At the HSE level, CsZn3I7 (P3m1) shows a theoretical direct band gap of 2.77 eV and a theoretical band gap including spin-orbit coupling of 2.50 eV.
According to HSE, In2Se3 (P21/c) has a theoretical direct band gap of 1.66 eV and a theoretical band gap including spin-orbit coupling of 1.48 eV. When In2Se3 (phase not stated) is measured, the smallest direct gap is 1.42 eV (direct) and the band gap is 1.25 eV (298 K).
According to HSE, orthorhombic LaLuO3 has a theoretical direct band gap of 6.34 eV and a theoretical band gap including spin-orbit coupling of 6.31 eV. In experiments on it, the optical gap is 5.6 eV (perovskite).
At the HSE level, Na4Si3B3O12I (P-43n) shows a theoretical direct band gap of 6.34 eV.
According to HSE, LiCu3Sn2O6 (C2/m) has a theoretical direct band gap of 2.03 eV and a theoretical band gap including spin-orbit coupling of 2.02 eV. In experiments on LiCu3Sn2O6 (C2/c), the band gap is 2.2 eV (powder, diffuse reflectance at room temperature).
At the HSE level, ilmenite CdSnO3 (R-3) shows a theoretical direct band gap of 2.91 eV, a theoretical band gap including spin-orbit coupling of 2.84 eV, a density of 7.14 g/cm3 and a formation energy with respect to competing phases of 5 meV atom⁻¹. When it is measured, the band gap is 3.07 eV (ilmenite). When CdSnO3 (perovskite type, Pnma) is measured, the density is 7.615 g/cm³ (X-ray cell volume).
According to r²SCAN, SrCu2SiS4 (I-42m) has a theoretical direct band gap of 1.72 eV. Experimentally, SrCu2SiS4 (P31) has a smallest direct gap of 3.4 eV (powder, diffuse reflectance).
According to HSE, Sr2CaONF (Pnma) has a theoretical direct band gap of 2.97 eV, a theoretical band gap including spin-orbit coupling of 2.97 eV, a density of 4.26 g/cm3 and a formation energy with respect to competing phases of 62 meV atom⁻¹.
At the HSE level, NbVO5 (Pnma) shows a theoretical direct band gap of 3.31 eV and a theoretical band gap including spin-orbit coupling of 3.27 eV.
According to HSE, ScNb3O6 (P6322) has a theoretical direct band gap of 1.91 eV.
According to HSE, Pb2ZrO6 (P21/c) has a theoretical direct band gap of 1.54 eV and a theoretical band gap including spin-orbit coupling of 1.57 eV.
According to HSE, RbSr3Cu11FeO16 (Cm) has a theoretical direct band gap of 2.62 eV, a density of 4.97 g/cm3 and a formation energy with respect to competing phases of 40 meV atom⁻¹.
According to HSE, hematite (Fe2O3) has a theoretical direct band gap of 3.44 eV, a density of 5.28 g/cm3 and a formation energy with respect to competing phases of -114 meV atom⁻¹. Experimentally, Fe2O3 (R-3c) has a smallest direct gap of 2.58 eV (corundum, photoelectrochemical spectral response) and a density of 5.25 g/cm³ (hexagonal, 298 K).
At the HSE level, MgBe2(PO4)2 (C2/c) shows a theoretical direct band gap of 7.84 eV.
According to HSE, Mg3Hg4Si3S13 (P-43n) has a theoretical direct band gap of 1.95 eV.
At the HSE level, MgAl2Ge2N4 (P-3m1) shows a theoretical direct band gap of 2.55 eV and a theoretical band gap including spin-orbit coupling of 2.50 eV.
At the HSE level, ZnSiN2 (P3m1) shows a theoretical direct band gap of 4.13 eV, a density of 5.57 g/cm3 and a formation energy with respect to competing phases of 416 meV atom⁻¹.
According to HSE, NaNbSe2 (P63/mmc) has a theoretical direct band gap of 1.52 eV and a theoretical band gap including spin-orbit coupling of 1.00 eV.
According to HSE, Ag2Al6AsP3S4 (P2/m) has a theoretical direct band gap of 2.88 eV.
At the GGA-PBEsol level, Ta2O5 (C2/m) shows a theoretical direct band gap of 2.64 eV. Measurements on Ta2O5 (Amm2) find a band gap of 4.0 eV (powder, diffuse reflectance).
At the HSE level, (AsH3)(H2S)7(As4S4)4 (P1) shows a theoretical direct band gap of 2.82 eV.
According to HSE, Mg2AlGeAs3Te (P21) has a theoretical direct band gap of 1.13 eV, a density of 3.96 g/cm3 and a formation energy with respect to competing phases of 79 meV atom⁻¹.
At the HSE level, Rb4Ba4TiNb2WO15(O2) (P1) shows a theoretical direct band gap of 4.85 eV and a theoretical band gap including spin-orbit coupling of 4.82 eV.
At the HSE level, Mg6SbAsN2 (Pmma) shows a theoretical direct band gap of 1.78 eV.
At the HSE level, Ba3AlAs3 (Cmce) shows a theoretical direct band gap of 1.30 eV and a theoretical band gap including spin-orbit coupling of 1.21 eV.
According to HSE, LiAlSiO4 (I-4) has a theoretical direct band gap of 7.60 eV.
According to HSE, Be2GaPN4 (Pmn21) has a theoretical direct band gap of 6.38 eV.
According to HSE, MgZnO2 (Pna21) has a theoretical direct band gap of 3.92 eV. As measured, MgZnO2 (alloy, P63mc) has a band gap of 4.5 eV (film).
At the HSE level, SrTa2O6 (R32) shows a theoretical direct band gap of 3.63 eV, a density of 7.39 g/cm3 and a formation energy with respect to competing phases of 64 meV atom⁻¹. Measurements on SrTa2O6 (orthorhombic, Pnma) find a band gap of 4.4 eV.
At the r²SCAN+U level, Ba3Fe2O6 (I4/mmm) shows a theoretical direct band gap of 2.13 eV.
At the HSE level, Al2Si2O7 (C2/c) shows a theoretical direct band gap of 7.17 eV, a density of 3.18 g/cm3 and a formation energy with respect to competing phases of 19 meV atom⁻¹. When Al2Si2O7 (metakaolinite) is measured, the density is 2.6 g/cm³ (298 K).
According to HSE, YBiO4 (I41/amd) has a theoretical direct band gap of 0.07 eV.